According to HSE06, In3Al2As5 in R3m (+4.5% uniaxial strain along [0001]) has a computed min. direct gap of 0.593 eV, a strain energy Es of 18.01 meV atom⁻¹ and a σ (uniaxial, tension positive) of 4.881 GPa. According to HSE06+D3(BJ), Hf2SnS2Se4 in P3m1 (+2% uniaxial strain along [11-20], other dimensions held) has a computed min. direct gap of 2.016 eV, a strain energy Es of 3.805 meV atom⁻¹ and a σ (uniaxial, tension positive) of 2.577 GPa. At the PBEsol level, Pb2SnSe2Te in P-3m1 (remark: doubtful: the gap is so narrow that the bands may be crossed or inverted) shows a computed min. direct gap of 0.131 eV. At the PBEsol0+SOC level, Ag2ScInS4 in I-4 (strained +3.6% in shear between [001] and [100]) shows a computed min. direct gap of 3.240 eV. At the TPSSh level, NaZnP in P-6m2 shows a computed min. direct gap of 1.556 eV. According to vdW-DF2, AlB2N3 in P3m1 has a computed min. direct gap of 4.840 eV. According to DD-r²SCANH, B3N2As in I-4m2 (+2.25% axial strain in the [110] direction) has a computed min. direct gap of 2.083 eV. At the revTPSS level, MgAs2 in I4122 (at 3 GPa) shows a computed min. direct gap of 0.944 eV. According to HSE06, PbCd2Se3 in Imm2 (lattice fixed to that of PbCd2S3) has a computed min. direct gap of 2.124 eV. At the HSE06 level, HgZnSe2 in Pmc21 shows a computed min. direct gap of 0.980 eV. At the HSE06 level, Cd5S2Se3 in R3m (+1% equibiaxial strain in (0001), other strain components zero) shows a computed min. direct gap of 1.506 eV, a strain energy Es of 2.079 meV atom⁻¹ and a ⟨σ∥⟩ (tension positive) of 1.184 GPa. According to r²SCAN+D3(BJ), Cd6ZrO8 in Fm-3m has a computed min. direct gap of 0.795 eV. At the r2SCAN level, NaLiH4O2BrI in Pm (at 4 GPa) shows a computed min. direct gap of 4.757 eV. At the HSE06 level, Mg2SeTe in P3m1 (+6.75% shear strain between [0001] and [1-100]) shows a computed min. direct gap of 2.601 eV. According to HSE06, SrO2 in Cmcm (uniaxial ε_[001] = +2.25%, ε⊥ = 0) has a computed min. direct gap of 4.781 eV. According to r²SCANh, CdZnSe2 in Pmc21 has a computed min. direct gap of 1.956 eV. Experimentally, CdZnSe2 (alloy, F-43m) has a band gap of 2.1 eV (experimental value quoted from Adachi's 2009 compilation).